When SrSnF4 (space group P4/nmm) is calculated with r²SCAN, the highest Γ-point phonon frequency without LO–TO splitting is 474 cm-1, the wavenumber of the most intense Raman band in the 120–400 cm⁻¹ region is 150 cm-1, the differential Raman cross-section per unit volume of the most intense peak between 120 and 400 cm⁻¹ is 47.2 10⁻⁹ per cm and steradian, the total Raman dS/dΩ (non-LO modes, 120–400 cm⁻¹) is 65.2 10⁻⁹ per cm and steradian and the area of the dominant Raman band in the 120–400 cm⁻¹ window normalised to the whole-spectrum area is 21 %. When tetragonal Bi2BrO4Y (space group No. 123) is calculated with r²SCAN, the highest Γ-point phonon frequency without LO–TO splitting is 543 cm-1, the position of the strongest Raman peak is 58 cm-1, the dS/dΩ of the strongest Raman line with ω > 50 cm⁻¹ is 313.1 10⁻⁹ per cm and steradian, the total Raman scattering efficiency above 50 cm⁻¹ (excluding LO modes) is 887.0 10⁻⁹ per cm and steradian and the Raman peak area ratio A_strongest/A_total for non-LO modes above 50 cm⁻¹ is 35 %. Measurements on CdAl2S4 (I-4) find a highest zone-centre phonon of 446.9 cm⁻¹ (single crystal, Raman scattering at room temperature). When defect chalcopyrite CdAl2S4 (space group I-4) is calculated with r2SCAN+rVV10, the highest Γ-point phonon frequency without LO–TO splitting is 453 cm-1, the wavenumber of the most intense Raman band in the 120–400 cm⁻¹ region is 218 cm-1, the differential Raman cross-section per unit volume of the most intense peak between 120 and 400 cm⁻¹ is 688.0 10⁻⁹ per cm and steradian, the total Raman dS/dΩ (non-LO modes, 120–400 cm⁻¹) is 788.3 10⁻⁹ per cm and steradian and the area of the dominant Raman band in the 120–400 cm⁻¹ window normalised to the whole-spectrum area is 71 %. When cubic BaIn2O4 (space group No. 227) is calculated with r²SCAN, the highest Γ-point phonon frequency without LO–TO splitting is 597 cm-1, the frequency of the most intense IR-active mode is 324 cm-1, the fraction of the total IR intensity in the strongest line is 79 %, the integrated intensity of the strongest infrared band is 3479 km/mol per formula unit and the total IR intensity per unit volume is 39.32 km/mol per Å³. We ran r²SCAN on V5Al2H3 (space group R-3m) and found that its highest Γ-point phonon frequency without LO–TO splitting is 1043 cm-1, its lowest optical phonon frequency is 43 cm-1 and its vibrational frequency of hydrogen moving in phase with its own copies is 1015 cm-1. We ran r²SCAN on α-KNO3 (space group Pnma) and found that its highest Γ-point phonon frequency without LO–TO splitting is 1472 cm-1, its wavenumber of the most intense Raman band in the 700–1400 cm⁻¹ region is 1077 cm-1, its differential Raman cross-section per unit volume of the most intense peak between 700 and 1400 cm⁻¹ is 46.4 10⁻⁹ per cm and steradian, its total Raman dS/dΩ (non-LO modes, 700–1400 cm⁻¹) is 61.4 10⁻⁹ per cm and steradian and its area of the dominant Raman band in the 700–1400 cm⁻¹ window normalised to the whole-spectrum area is 13 %. We ran r²SCAN on Li2PdGe (space group Fm-3m) and found that its highest Γ-point phonon frequency without LO–TO splitting is 428 cm-1, its lowest optical phonon frequency is 98 cm-1 and its phonon ω_rms is 298 cm-1. When beta-C2Th is calculated with r²SCAN, the highest Γ-point phonon frequency without LO–TO splitting is 1528 cm-1 and the lowest optical phonon frequency is -483 cm-1. When LiCa2IO6 (space group R-3) is calculated with r²SCAN, the highest Γ-point phonon frequency without LO–TO splitting is 735 cm-1, the wavenumber of the most intense Raman band in the 700–1400 cm⁻¹ region is 735 cm-1, the differential Raman cross-section per unit volume of the most intense peak between 700 and 1400 cm⁻¹ is 404.3 10⁻⁹ per cm and steradian, the total Raman dS/dΩ (non-LO modes, 700–1400 cm⁻¹) is 404.3 10⁻⁹ per cm and steradian and the area of the dominant Raman band in the 700–1400 cm⁻¹ window normalised to the whole-spectrum area is 65 %. When tetragonal BaIn3Li (space group No. 119) is calculated with r²SCAN, the highest Γ-point phonon frequency without LO–TO splitting is 278 cm-1, the lowest optical phonon frequency is 51 cm-1 and the vibrational frequency of barium moving in phase with its own copies is 72 cm-1. We ran r²SCAN on rhombohedral B2Rh3Sc (space group No. 166) and found that its highest Γ-point phonon frequency without LO–TO splitting is 630 cm-1, its lowest optical phonon frequency is 56 cm-1 and its vibrational frequency of scandium moving in phase with its own copies is 167 cm-1. Experiment gives O2Te (P41212) a highest zone-centre phonon of 786 cm⁻¹ (at 85 K, by Raman scattering, on a single crystal). When tetragonal O2Te (space group No. 113) is calculated with r²SCAN, the highest Γ-point phonon frequency without LO–TO splitting is 790 cm-1, the wavenumber of the most intense Raman band in the 120–400 cm⁻¹ region is 385 cm-1, the differential Raman cross-section per unit volume of the most intense peak between 120 and 400 cm⁻¹ is 334.4 10⁻⁹ per cm and steradian, the total Raman dS/dΩ (non-LO modes, 120–400 cm⁻¹) is 431.3 10⁻⁹ per cm and steradian and the area of the dominant Raman band in the 120–400 cm⁻¹ window normalised to the whole-spectrum area is 23 %. When tetragonal Cs2H4PtRb2 (space group No. 139) is calculated with r2SCAN+rVV10, the highest Γ-point phonon frequency without LO–TO splitting is 1949 cm-1, the frequency of the most intense IR-active mode is 365 cm-1, the fraction of the total IR intensity in the strongest line is 45 %, the integrated intensity of the strongest infrared band is 3953 km/mol per formula unit and the total IR intensity per unit volume is 36.99 km/mol per Å³. When orthorhombic AlClS (space group No. 62) is calculated with r2SCAN+rVV10, the highest Γ-point phonon frequency without LO–TO splitting is 593 cm-1, the position of the strongest Raman peak is 349 cm-1, the dS/dΩ of the strongest Raman line with ω > 50 cm⁻¹ is 234.1 10⁻⁹ per cm and steradian, the total Raman scattering efficiency above 50 cm⁻¹ (excluding LO modes) is 602.5 10⁻⁹ per cm and steradian and the Raman peak area ratio A_strongest/A_total for non-LO modes above 50 cm⁻¹ is 39 %. When SiCH2Br2 (space group C2/m) is calculated with r2SCAN+rVV10, the highest Γ-point phonon frequency without LO–TO splitting is 3059 cm-1, the wavenumber of the most intense Raman band in the 120–400 cm⁻¹ region is 370 cm-1, the differential Raman cross-section per unit volume of the most intense peak between 120 and 400 cm⁻¹ is 183.4 10⁻⁹ per cm and steradian, the total Raman dS/dΩ (non-LO modes, 120–400 cm⁻¹) is 343.8 10⁻⁹ per cm and steradian and the area of the dominant Raman band in the 120–400 cm⁻¹ window normalised to the whole-spectrum area is 19 %. We ran r2SCAN+rVV10 on elpasolite Cl6Cs2LaLi (space group No. 225) and found that its highest Γ-point phonon frequency without LO–TO splitting is 284 cm-1, its wavenumber of the most intense Raman band in the 120–400 cm⁻¹ region is 124 cm-1, its differential Raman cross-section per unit volume of the most intense peak between 120 and 400 cm⁻¹ is 134.1 10⁻⁹ per cm and steradian, its total Raman dS/dΩ (non-LO modes, 120–400 cm⁻¹) is 190.8 10⁻⁹ per cm and steradian and its area of the dominant Raman band in the 120–400 cm⁻¹ window normalised to the whole-spectrum area is 70 %.